{"formula": "AlNaSi", "sg": "P4/nmm, #129", "xc": "WC", "K0 [GPa]": 42}
{"formula": "NbTa2P3", "sg": "P-3m1, #164", "xc": "PET-OMat-S (machine-learned potential)", "K0 [GPa]": 176}
{"formula": "HfPtS4", "sg": "P2/m", "xc": "PBE+D3(BJ)", "K0 [GPa]": 42}
{"formula": "RuBiO3", "sg": "R3c, #161", "case": "external pressure of 5 GPa", "xc": "PBEsol", "K0 [GPa]": 218}
{"formula": "copper indium sulfide", "sg": "Pmn21, #31", "xc": "PBE", "K0 [GPa]": 60, "lab value": "CuInS2 (I-42d): bulk modulus = 75 GPa"}
{"formula": "Cu3Mg2O5", "sg": "Imm2, #44", "xc": "SevenNet-0 (machine-learned potential)", "K0 [GPa]": 76}
{"formula": "palladium", "xc": "RPBE", "K0 [GPa]": 148, "lab value": "bulk modulus = 180.8 GPa (298 K, isothermal)"}
{"formula": "rock-salt PbSe", "sg": "Fm-3m", "xc": "PBEsol", "K0 [GPa]": 54, "lab value": "bulk modulus = 47.9 GPa (rock salt, 298 K, high-pressure neutron powder diffraction)"}
{"formula": "SiSn", "sg": "R-3m, #166", "xc": "GFN1-xTB (tight binding)", "K0 [GPa]": 69}
{"formula": "C15 Bi2Cs", "xc": "PBEsol", "K0 [GPa]": 31}
{"formula": "Mg4CdS5", "sg": "P3m1, #156", "xc": "PET-OMat-S (machine-learned potential)", "K0 [GPa]": 54}
{"formula": "δ′-niobium nitride", "xc": "PBE", "K0 [GPa]": 316, "lab value": "NbN (hexagonal epsilon-NbN, P63/mmc): bulk modulus = 373.3 GPa (ceramic, 300 K, ultrasonic interferometry)"}
{"formula": "titanium carbide", "sg": "Fm-3m, #225", "case": "in the unit cell of HfC", "xc": "AM05", "K0 [GPa]": 101, "lab value": "unstrained TiC (rock-salt, Fm-3m): bulk modulus = 242 GPa"}
{"formula": "ZnTi3", "sg": "Pm-3m, #221", "xc": "MACE-MPA-0 (machine-learned potential)", "K0 [GPa]": 102}
{"formula": "AgAuSb3", "sg": "C2, #5", "xc": "MACE-MPA-0 (machine-learned potential)", "K0 [GPa]": 60}
{"formula": "NiAg", "sg": "P3m1, #156", "xc": "EAM (force field)", "K0 [GPa]": 116}